DFT results

According to PET-OMat-S (machine-learned potential), PtNiGeSi (space group Pm) has a bulk modulus of 147 GPa.
According to PET-MAD-S 1.6 (machine-learned potential), RbPb<sub>2</sub>I<sub>5</sub> (space group I4/mcm) has a bulk modulus of 13 GPa.
According to DFT-PBE, hexagonal close-packed iridium has a bulk modulus of 347 GPa. Experimentally, Ir (phase not stated) has a bulk modulus of 355 GPa (measurement temperature between 1 and 300 K).
According to PET-OMAD-S (machine-learned potential), TaNb<sub>5</sub>C<sub>2</sub>N<sub>4</sub> (space group C2/m) has a bulk modulus of 294 GPa.
According to DFT-PBEsol, TlInI2 (space group P4/mmm) has a bulk modulus of 24 GPa.
According to PET-OMat-S (machine-learned potential), Fe<sub>6</sub>CoPt (space group Amm2) has a bulk modulus of 168 GPa.
At the DFT-PBE level, palladium shows a bulk modulus of 173 GPa. In experiments on it, the bulk modulus is 189 GPa (fcc).
According to SevenNet-0 (machine-learned potential), Sn<sub>2</sub>GeSi (space group Pmm2) (remark: doubtful: it relaxed to a cell whose proportions differ from the given one's by over 8%) has a bulk modulus of 48 GPa.
According to MACE-MPA-0 (machine-learned potential), HfNbN<sub>2</sub> (space group P-6m2) has a bulk modulus of 301 GPa.
At the EAM (force field) level, Zr<sub>2</sub>Ta<sub>3</sub> (space group R-3m) shows a bulk modulus of 156 GPa.
According to SevenNet-l3i5 (machine-learned potential), InAl<sub>2</sub>GaP<sub>3</sub>Sb (space group P1) has a bulk modulus of 62 GPa.
At the PET-MAD-S 1.6 (machine-learned potential) level, Y<sub>3</sub>SiF<sub>5</sub> (space group P-62m) shows a bulk modulus of 61 GPa.
According to MACE-MPA-0 (machine-learned potential), HfTi<sub>2</sub>TaO<sub>8</sub> (space group Imm2) has a bulk modulus of 192 GPa.
At the MACE-MPA-0+D3(BJ) (machine-learned potential) level, LaBiAl2O6 (space group P-3m1) shows a bulk modulus of 157 GPa.
At the PET-OMAD-S (machine-learned potential) level, 4H-silver (space group P6<sub>3</sub>/mmc) (initial space group P63/mmc) shows a bulk modulus of 113 GPa. As measured, Ag (Fm-3m) has a bulk modulus of 104 GPa (single crystal, 300 K, ultrasonic pulse-echo).
According to PET-OMAD-S (machine-learned potential), Ag<sub>2</sub>Hg (space group P-6m2) has a bulk modulus of 93 GPa.